DFT results

MgSnN₂ (magnesium tin nitride) [I4̄2d], uniaxial strain ∥ [100]: +2% by HSE06 => calculated band-gap energy 2.1 eV; vs observed: unstrained MgSnN2 (alloy, Fm-3m): band gap 2.3 eV
LuNbO₄ (lutetium niobate) [Cmc2₁] by r2SCAN => calculated band-gap energy 3.4 eV